Simulation summary

compound  space group  system  measured  functional  remark  result
C1 N1 Ru1 Ti1  P3m1, no. 156  using the TiHfCN cell parameters  -  PBEsol  -  computed E_gap 0.00 eV
ordered YCd0.75Hg0.25  Im-3m, no. 229  -  -  PBEsol  -  electronic density of states near the Fermi level (within about 0.4 eV) 0.953 states/eV per atom; G_VRH 28.15 GPa; E_VRH 74.02 GPa; maximum phonon frequency at Γ (simulation cell) 166.8 cm^-1; mixing enthalpy with respect to Pm-3m YCd and Pm-3m YHg 1.728 meV per atom; polycrystalline Poisson's ratio ν (Hill average) 0.315
cristobalite-like boron phosphate  -  external pressure of 16 GPa  -  HSE06@PBE  -  computed E_gap 9.91 eV
CrB-type calcium monosilicide  Cmcm, no. 63  external pressure of 6 GPa  -  PBEsol  -  computed E_gap 0.00 eV
HfSiC2  R3m  -  -  PBEsol  doubtful: the cell is unstable against strain in DFT  C11 291.5 GPa; C12 97.86 GPa; C13 99.72 GPa; C33 373.7 GPa; C44 -15.18 GPa
C1 Mo1 Si1 W1  P3m1, no. 156  -  -  WC  -  formation enthalpy -0.10 eV per atom
NaNCO  R3m  -  -  LAK  -  directionally averaged hole effective mass (harmonic mean) 2.157 m_e
half-Heusler titanium cobalt antimonide  F-43m, no. 216  -  thermal conductivity 24 W/(m K) (half-Heusler, 298 K)  PBEsol  -  lowest Γ-point phonon frequency excluding acoustic modes (imaginary reported as negative) 238.3 cm^-1; ε_∞ (isotropic average) 19.84; orientation-averaged phonon thermal conductivity at room temperature 24.55 W/m-K; mean κ_lat of the monoisotopic crystal at room temperature 25.11 W/m-K; directionally averaged long-wavelength refractive index 4.454; n_e − n_o 0.000
griceite (lithium fluoride)  -  +1% (111) biaxial strain, out-of-plane dimension fixed  -  PBE  -  elastic strain energy 1.030 meV per atom; average in-plane normal stress (+ tensile, − compressive) 1.880 GPa
B1 strontium oxide  -  -  smallest direct gap 5.79 eV (NaCl type, single crystal, 2 K, direct gap at X point)  GW (G0W0@PBE)  -  computed direct band gap 5.010 eV
CdSe  Fm-3m  -  -  WC  -  Fermi-surface average of v_F 4.290 10⁵ m/s
CsCl-type ruthenium aluminide  -  external pressure of 6 GPa  RuAl (Pm-3m) at ambient pressure: shear modulus 106 GPa (polycrystal, experimental column of Table 8), Young's modulus 271 GPa (polycrystal, experimental column of Table 8), Poisson's ratio 0.28 (polycrystal, experimental column of Table 8)  PET-OMAD-S (machine-learned potential)  -  G_VRH 108.1 GPa; E_VRH 280.5 GPa; C11 334.2 GPa; C12 179.5 GPa; C44 135.2 GPa; polycrystalline Poisson's ratio ν (Hill average) 0.298
rock-salt yttrium monosulfide  -  under uniaxial strain of -1% in the [110] direction  unstrained YS (Fm-3m): density 4.95 g/cm³  PBEsol  -  theoretical density 4.947 g/cm^3; average nearest-neighbour interatomic distance 2.727 Å; minimum distance from S to its nearest neighbors 2.727 Å; maximum distance from S to its first-shell neighbors 2.731 Å; mean transverse strain ε_trans 0.390 %
β-cristobalite-type germania  I-42d, no. 122  -  GeO2 (P42/mnm): volume 9.20 Å³/atom (diffraction)  PET-OMAD-S (machine-learned potential)  -  average volume per atom 16.1 Å³ per atom
chalcopyrite LGSe  -  -  -  LDA  without LO-TO splitting  maximum zone-center phonon frequency (no LO-TO splitting) 364 cm^-1
Al1 Ca1 H1 Si1  P3m1, no. 156  -1% (0001) biaxial strain  -  PBEsol  doubtful: the gap is so narrow that the bands may be inverted  CBM effective mass 0.27 m_e
matlockite-type BaFCl  P4/nmm  at 3 GPa  BaFCl (P4/nmm) at ambient pressure: bulk modulus 62 GPa  PET-OMAD-S (machine-learned potential)  -  compression modulus 60 GPa
Cu2O  Pn-3m  at 20 GPa  Cu2O (cuprite, Pn-3m) at ambient pressure: band gap 2.17 eV  HSE06  -  computed E_gap 1.95 eV
sperrylite (platinum diarsenide)  -  -  band gap 0.8 eV (polycrystal, thermal gap, approximate, sintered sample, from 700-1000 K data, resistivity vs temperature)  PBE  -  computed E_gap 0.22 eV
cubic BaF2  Fm-3m  -  volume 19.86 Å³/atom (diffraction)  PBEsol  -  average volume per atom 19.5 Å³ per atom
ordered Mg0.5Zn0.5O  P4/mmm, no. 123  +2.4% (110) biaxial strain  -  PET-MAD-S 1.6 (machine-learned potential)  -  orientation-averaged phonon thermal conductivity at room temperature 11.41 W/m-K; 300 K lattice thermal conductivity (LTC) transverse to the c axis 12.71 W/m-K; κ_ph ∥ c at room temperature 8.809 W/m-K; mean κ_lat of the monoisotopic crystal at room temperature 11.61 W/m-K
CaCu5  P6/mmm  -  -  r2SCAN  -  average volume per atom 14.7 Å³ per atom
Pd2In3  P-3m1  -  -  PBEsol  -  compression modulus 108 GPa
Al1 Ga2 N3  I-4m2, no. 119  -  Al1 Ga2 N3 (alloy, P63mc): band gap 4.09 eV (film, photoluminescence peak)  PBE0@PBE  -  computed direct band gap 4.397 eV